Computed values

| compound | symmetry | system | functional | result | expt. |
|---|---|---|---|---|---|
| CoFe3 | Cmmm, orthorhombic | uniaxial strain ε = -1.5% along [010] | PBE | lattice constant a 2.858 Å; lattice constant b 3.969 Å; lattice constant c 8.057 Å; density 8.231 g/cm³; mean distance to the nearest neighbour 2.445 Å; shortest distance from Fe to its first shell of neighbours 2.445 Å | - |
| ordered Mg0.5Zn0.5O | Cm, monoclinic | ordered Cm structure with 56% unlike-atom pairs | PBEsol | lattice constant a 11.71 Å; lattice constant b 3.269 Å; lattice constant c 7.656 Å; density 4.261 g/cm³; mean distance to the nearest neighbour 1.969 Å; β of the conventional cell 104.0 ° | - |
| ordered ZrGa1.5Al1.5 | I-4m2, tetragonal | +1.6% (001) biaxial strain | PBEsol | lattice constant a 4.033 Å; lattice constant c 16.94 Å; density 5.697 g/cm³; mean distance to the nearest neighbour 2.838 Å; shortest distance from Al to its first shell of neighbours 2.852 Å; longest distance from Al to its first shell of neighbours 3.027 Å | - |
| Co3Ni3PdZn | P4mm | -0.5% biaxial strain in the (110) plane | PBEsol | lattice constant a 2.539 Å; lattice constant c 13.94 Å; density 9.699 g/cm³; mean distance to the nearest neighbour 2.455 Å; shortest distance from Co to its first shell of neighbours 2.411 Å; longest distance from Co to its first shell of neighbours 2.611 Å | - |
| Pb3S2Se | I4/mmm, tetragonal | +1.6% (001) biaxial strain | PBE | lattice constant a 4.370 Å; lattice constant c 18.16 Å; density 7.324 g/cm³; mean distance to the nearest neighbour 2.992 Å; shortest distance from Se to its first shell of neighbours 3.090 Å; longest distance from Se to its first shell of neighbours 3.090 Å | - |
| platinum | Fm-3m, cubic | at a pressure of 8 GPa | r2SCAN | lattice constant a 3.908 Å; density 21.71 g/cm³; mean distance to the nearest neighbour 2.764 Å; shortest distance from Pt to its first shell of neighbours 2.764 Å; longest distance from Pt to its first shell of neighbours 2.764 Å; change in volume -2.685 % | Pt (cubic, Fm-3m) at ambient pressure: density 21.5 g/cm³ (298 K); Pt (fcc, Fm-3m) at ambient pressure: a = 3.924 Å |
| ordered Rb0.5Na0.5LiO | Pmn21, orthorhombic | uniaxial strain ε = +2.4% along [001] | PBEsol | lattice constant a 3.435 Å; lattice constant b 6.091 Å; lattice constant c 9.191 Å; density 2.665 g/cm³; mean distance to the nearest neighbour 2.100 Å; shortest distance from Na to its first shell of neighbours 2.246 Å | - |
| C54 titanium disilicide | - | +0.5% (001) biaxial strain | PBE | lattice constant a 4.836 Å; lattice constant b 8.318 Å; lattice constant c 8.557 Å; density 4.015 g/cm³; mean distance to the nearest neighbour 2.546 Å; shortest distance from Si to its first shell of neighbours 2.538 Å | TiSi2 (Fddd): a = 4.8, b = 8.268, c = 8.552 Å (diffraction, on the paper's own axes); unstrained TiSi2 (orthorhombic, Fddd): density 3.9 g/cm³ |
| WNbO5 | I4mm, tetragonal | at a pressure of 4 GPa | PBE | lattice constant a 5.256 Å; lattice constant c 9.173 Å; density 4.676 g/cm³; mean distance to the nearest neighbour 1.865 Å; shortest distance from Nb to its first shell of neighbours 1.894 Å; longest distance from Nb to its first shell of neighbours 1.937 Å | - |
| WTaN2 | P3m1, trigonal | +3% (0001) biaxial strain | PBE | lattice constant a 3.156 Å; lattice constant c 6.028 Å; density 12.55 g/cm³; mean distance to the nearest neighbour 1.974 Å; shortest distance from Ta to its first shell of neighbours 1.984 Å; longest distance from Ta to its first shell of neighbours 2.085 Å | - |
| D8m pentatungsten trisilicide | - | - | PBEsol | lattice constant a 9.597 Å; lattice constant c 4.938 Å; density 14.65 g/cm³; mean distance to the nearest neighbour 2.510 Å; shortest distance from W to its first shell of neighbours 2.469 Å; longest distance from W to its first shell of neighbours 3.207 Å | a = 9.6, c = 4.972 Å, density 14.4 g/cm³ (298 K) |
| InAl7N8 | P4/mmm | +3% biaxial strain in the (001) plane | PBEsol | lattice constant a 3.030 Å; lattice constant c 16.20 Å; density 4.642 g/cm³; mean distance to the nearest neighbour 1.973 Å; shortest distance from In to its first shell of neighbours 2.142 Å; longest distance from In to its first shell of neighbours 2.266 Å | - |